DFT results

Calculations on trigonal SnSi5C6 (P31m) with RPBE yield a V/N of 12 Å^3/atom.
Calculations on orthorhombic NbWO4 (Cmmm) ((001) biaxial strain, ε = +3.6%) with GGA-PBEsol yield a density of states within about 0.2 eV of the Fermi energy of 0.493 states/eV per atom, an elastic strain energy of 48.56 meV per atom and a mean in-plane stress σ∥ (positive = tensile) of 18.64 GPa.
With MS2, we obtain for orthorhombic hafnium germanate (HfGeO4) (Cmmm) (remark: doubtful: it includes the strain energy of another functional's geometry) an E_form of -2.5 eV atom⁻¹.
Calculations on rhombohedral TiYSc2O6 (R32) with MACE-MPA-0 (machine-learned potential) yield a V/N of 12 Å^3/atom.
Calculations on hexagonal Ti3Co3Ge2Si (P-6) with RPBE (remark: doubtful: it includes the strain energy of another functional's geometry) yield an E_form of -0.6 eV atom⁻¹.
With PBE+D3(BJ), we obtain for TiZrS4 (P3m1) (+1.5% uniaxial strain along [11-20]) an average transverse strain of -0.296 %.
Experimentally, GaSb0.75As0.25 (alloy, F-43m) has a band gap of 0.68 eV (polycrystal, 300 K, optical). Calculations on orthorhombic ordered GaSb0.75As0.25 (Pmm2) with DFT-LDA yield a theoretical E_gap of 0.0 eV.
With GGA-PBEsol, we obtain for trigonal ZrNb2MoN4 (P-3m1) (+2% (11-20) biaxial strain, out-of-plane dimension fixed) an average nearest-neighbour interatomic distance of 2.224 Å, a smallest first-neighbour distance of zirconium of 2.348 Å and a longest Zr bond length in the first coordination shell of 2.354 Å.
With B3LYP, we obtain for cubic ordered InAs0.75P0.25 (P-43m) (remark: doubtful: the run may have ended in a false, metastable or unconverged electronic or spin state) a theoretical E_gap of 0.0 eV.
With SCC-DFTB+LJ (tight binding), we obtain for a 2D sheet of carbon (C) (both in-plane lattice constants changed by +1.2%) an elastic strain energy of 12.71 meV per atom and a mean in-plane 2D stress (positive = tensile) of 6.205 N/m.
Calculations on orthorhombic Co2Ni5 (Immm) (-1% strain applied along the [100] axis) with GGA-PBEsol yield a net spin moment of 0.9 μB per atom.
In the lab, CdS (P63mc) at ambient pressure shows an electron mass of 0.2 m_e (0 K). Calculations on zinc blende cadmium sulphide (under 2 GPa pressure) with r2SCAN meta-GGA yield a conduction-band effective mass of 0.15 mₑ.
Calculations on a 2D sheet of WVS4 with GGA-PBEsol (remark: without LO-TO splitting) yield a highest Γ-point phonon frequency of 431 cm^-1.
Calculations on monoclinic NbPtSe2Te2 (P2/m) (under 2 GPa pressure) with PBE+D3(BJ) yield a V/N of 23 Å^3/atom.
With PET-OMAD-S (machine-learned potential), we obtain for ScAl3N4 (Pm-3m) a V/N of 9 Å^3/atom.
When NiFe (P4/mmm) is measured, a = 2.533, c = 3.582 Å (tetrataenite, tetraauricupride type, primitive tetragonal cell, Z=1). When NiFe (tetrataenite, P4/mmm) is measured, the density is 8.275 g/cm³ (calculated from cell). Calculations on L10 NiFe (P4/mmm) with GGA-PBEsol yield a ρ_calc of 8.759 g/cm3, an average nearest-neighbour interatomic distance of 2.476 Å, a lattice parameter along the a axis of 2.476 Å, a lattice constant c of 3.542 Å and a shortest Ni–X distance (X any atom) of 2.476 Å.
Calculations on orthorhombic ZrCr2Nb2N5 (Imm2) with r2SCAN meta-GGA (remark: not the ground state) yield a density of states within about 0.2 eV of the Fermi energy of 0.340 states/eV per atom and a spin polarization near the Fermi level of 1.56 %.
In experiments on GeO2 (P42/mnm), the volume is 9.26 Å³/atom (diffraction). Calculations on α-cristobalite germania with revPBE yield a V/N of 16 Å^3/atom.
With DFT-LDA, we obtain for rhombohedral SnC3Si (R3m) (under 8 GPa pressure) a hole eff. mass (directional harmonic avg.) of 0.447 mₑ.
With r2SCAN meta-GGA, we obtain for ReSTe (P-6m2) (at 8 GPa) a density of states within about 0.2 eV of the Fermi energy of 0.754 states/eV per atom.
Calculations on orthorhombic Mn2Bi3O7 (Cmc21) with PBE+U yield a lattice parameter along the a axis of 20.44 Å, a unit cell dimension b of 5.851 Å and a lattice constant c of 5.833 Å.
With PBE+U, we obtain for orthorhombic AuVF4 (Pmmn) a lattice parameter along the a axis of 8.005 Å, a unit cell dimension b of 8.935 Å and a lattice constant c of 3.066 Å.
When MoIr (Pmma) is measured, a = 4.429, b = 2.752, c = 4.804 Å (polycrystal, X-ray powder diffraction, on the paper's own axes). Calculations on AuCd-type MoIr with r2SCAN meta-GGA yield a lattice parameter along the a axis of 4.437 Å, a unit cell dimension b of 2.762 Å, a lattice constant c of 4.828 Å, a ρ_calc of 16.18 g/cm3, an average nearest-neighbour interatomic distance of 2.717 Å and a smallest first-neighbour distance of molybdenum of 2.717 Å.
As measured, Rb2TiCl6 (Fm-3m) has a formation enthalpy of -1767 kJ/mol. With GGA-PBE, we obtain for vacancy-ordered double perovskite rubidium hexachlorotitanate (Fm-3m) (remark: doubtful: it includes the strain energy of another functional's geometry) an E_form of -1.9 eV atom⁻¹.
Calculations on orthorhombic TiGeO4 (Cmmm) with SCAN (remark: doubtful: it includes the strain energy of another functional's geometry) yield an E_form of -2.6 eV atom⁻¹.
With DFT-LDA, we obtain for Ga3PNSb (Cm) a density of states within about 0.2 eV of the Fermi energy of 0.122 states/eV per atom.
Calculations on Cs2K3LiO2Te (P-4m2) with HSE06@PBE yield a theoretical E_gap of 2.0 eV.
Experiment gives Ni (Fm-3m) a bulk modulus of 186 GPa (fcc). Calculations on fcc nickel with GGA-PBEsol yield a K0 of 228 GPa.
Calculations on monoclinic TaMo2CuAl7 (Cm) with r2SCAN+rVV10 yield a density of states within about 0.4 eV of the Fermi energy of 0.367 states/eV per atom.
With GGA-PBEsol, we obtain for hexagonal Cu2InAlO4 (P-6m2) (+2% strain applied along the [0001] axis) (remark: doubtful) an elastic strain energy of 5.199 meV per atom.
Calculations on a 2D sheet of GeBi2Se2Te2 with optB88-vdW (remark: doubtful) yield an ionisation energy of 4.7 eV.
With GGA-PBEsol, we obtain for cubic ordered Si0.25Ge0.75C (P-43m) ((111) biaxial strain, ε = +1.5%) (remark: without LO-TO splitting) a highest Γ-point phonon frequency of 756 cm^-1.